| crystal | space group | experiment | method | volume [A^3/atom] |
|---|---|---|---|---|
| SiC | Imm2 | SiC (R3m): volume 10.33 Å³/atom (diffraction) | PET-OMAD-S (machine-learned potential) | 10.6 |